Calculated properties

formula & space group & case & experiment & theory & remark & result \\
\hline
orthorhombic perovskite lanthanum scandate & - & - & band gap = 6.0 eV (onset of optical conductivity), density = 5.786 g/cm³ (perovskite, from unit-cell volume) & PBE0 & - & calculated smallest direct gap 6.63 eV; calculated band gap with SOC 6.61 eV; calculated density 5.81 g/cm³; energy relative to competing phases -46 meV/atom \\
MoZn$_3$N$_4$ & No. 31 & - & - & r2SCAN+rVV10 & - & heat of formation -0.39 eV atom⁻¹ \\
C40 tantalum disilicide & - & - & volume = 14.47 Å³/atom (diffraction) & DFT (r2SCAN) & - & V/N 14.4 Å³/atom \\
Zr$_2$Y$_2$N$_3$ & No. 166 & - & - & DFT (r2SCAN) & - & weighted surface energy γ̄ (Wulff shape) 1.23 J/m²; fractional area of the dominant set of symmetry-equivalent faces on the Wulff polyhedron 57 %; flatness of the Wulff construction 1; particle elongation (Gibbs–Wulff construction) 1.06; Wulff shape sphericity Ψ 0.85; formation energy of a 5-nanometer particle -1.444 eV atom⁻¹ \\
fluorite-type cobalt disilicide & - & - & volume = 12.87 Å³/atom (diffraction) & r2SCAN+rVV10 & - & V/N 12.5 Å³/atom \\
Pd$_4$LaAs$_2$ & No. 136 & (2 1 0) face & - & DFT (r2SCAN) & - & E$_{vac}$ − E$_F$ 3.79 eV \\
IrTiSi & No. 62 & - & - & DFT (r2SCAN) & - & incompressibility 226 GPa \\
Zr4NbC5 & C2/m & - & - & DFT (r2SCAN) & - & heat of formation -0.94 eV atom⁻¹ \\
BaRhZn3 & Imma & (101) surface & - & r2SCAN+rVV10 & perhaps lowered by a distortion & surface energy σ 0.96 J/m² \\
YBO$_3$ (yttrium borate) & No. 14 & - & YBO3 (Cmcm): volume = 10.89 Å³/atom (diffraction) & r2SCAN+rVV10 & - & V/N 11.8 Å³/atom \\
Hg$_3$MgTe$_4$ & No. 121 & - & - & r2SCAN+rVV10 & - & heat of formation -0.36 eV atom⁻¹ \\
In$_{26}$BN$_{27}$ & No. 216 & - & - & r2SCANh & - & V/N 15.0 Å³/atom \\